{"compound": "C2H8FN4O4P", "space_group": "Cc", "system": "under 4.5 GPa", "method": "HSE06+D3(BJ)", "calculated smallest valence-to-conduction band gap at the same k-point [eV]": 6.506}
{"compound": "C4H20B4I2N2O6", "space_group": "P-1", "system": "at 3 GPa", "method": "rev-vdW-DF2", "remark": "doubtful", "hole eff. mass (directional harmonic avg.) [mₑ]": 5.631}
{"compound": "Cd6SnS3Se4", "space_group": "Cm", "system": "biaxial ε∥ = +2%, (001) plane", "method": "HSE06", "remark": "doubtful", "calculated smallest valence-to-conduction band gap at the same k-point [eV]": 1.480}
{"compound": "C2Cl4N3Sb", "space_group": "Cmcm", "method": "r2SCAN", "remark": "doubtful: it includes the strain energy of another functional's geometry", "enthalpy of formation [eV per atom]": -0.1}
{"compound": "HfRh3B", "space_group": "Pm-3m", "method": "PET-MAD-S 1.6 (machine-learned potential)", "bulk modulus K [GPa]": 212}
{"compound": "YLuAl2O6", "space_group": "P-3m1", "method": "revTPSS", "hole eff. mass (directional harmonic avg.) [mₑ]": 1.187}
{"compound": "BaMg2Si2O7", "space_group": "C2/c", "system": "biaxial ε∥ = +1.5%, (001) plane", "method": "PET-MAD-S 1.6 (machine-learned potential)", "strain energy per atom [meV atom⁻¹]": 1.565, "half-trace of the in-plane stress tensor (compression negative) [GPa]": 1.233}
{"compound": "Ti2NiCd5", "space_group": "I4/mmm", "method": "PBEsol", "remark": "without LO-TO splitting", "highest-frequency Γ mode without LO–TO splitting [cm⁻¹]": 245}
{"compound": "BiGaSeO6", "space_group": "P312", "system": "with the lattice vectors of BiGaTeO6", "method": "MS2", "hole eff. mass (directional harmonic avg.) [mₑ]": 0.561}
{"compound": "Fe3InCd2", "space_group": "P4/mmm", "method": "PBEsol", "remark": "doubtful", "lattice parameter c [angstrom]": 11.86}
{"compound": "C16H4F6N2S2", "space_group": "P-1", "lab value": "volume 11.86 Å³/atom (93 K, diffraction)", "method": "r2SCAN+D3(BJ)", "cell volume per atom [Å³ per atom]": 12}
{"compound": "HfZr3NbN5", "space_group": "Imm2", "method": "PET-OMat-S (machine-learned potential)", "cell volume per atom [Å³ per atom]": 12}